Simulation summary

Q: What does PBE give for Ru₆PbGe (P-6m2)?
A: The calculated energy gap is 0.00 eV.

Task: estimate the PBEsol result for ordered Sn₀.₇₅Si₀.₂₅O₂ (R-3).
Answer: calculated energy gap 0.96 eV

Q: What does PBEsol give for calcite-type InBO₃ (under biaxial strain of -4.5% in the (10-10) plane)?
A: The calculated energy gap is 3.09 eV.
Experimentally, unstrained InBO3 (R-3c) has a band gap of 5.4 eV (powder).

Q: What does HSEsol give for K₂O₆BrCl (R3m) (ε_[1-100] = +3.6%, uniaxial)?
A: The calculated energy gap is 5.84 eV.

Q: What does HSE06@PBE give for PbGePBr (Pmn2₁)?
A: The calculated energy gap is 0.86 eV.

Task: estimate the GFN1-xTB (tight binding) result for WS₂ (P6₃/mmc) (uniaxial strain ∥ [11-20]: +2.4%, transverse dimensions constant).
Answer: calculated energy gap 1.61 eV
Experimentally, unstrained WS2 (2H, P63/mmc) has a band gap of 1.35 eV.

Q: What does HSE06@PBE give for MgZn5S3Se3 (P3m1)?
A: The calculated energy gap is 2.44 eV.

Task: estimate the GW (G0W0@PBE) result for WCrS₂Se₂ (P3m1) (under biaxial strain of -2% in the (0001) plane).
Answer: calculated energy gap 0.97 eV

Task: estimate the PBEsol result for GeBi₃SbTe₇ (P3m1).
Answer: calculated energy gap 0.34 eV

Task: estimate the PBE+D3(BJ) result for PbSnO₂Te (I4mm) (fixed PbSnO₂Se cell).
Answer: calculated energy gap 0.00 eV

Q: What does PBE give for MgScYO₄ (Aem2)?
A: The calculated energy gap is 3.64 eV.

Task: estimate the r2SCAN result for Ta₄OsFe₂Ir (R-3m) (ε_[0001] = -3.6%, uniaxial).
Answer: calculated energy gap 0.00 eV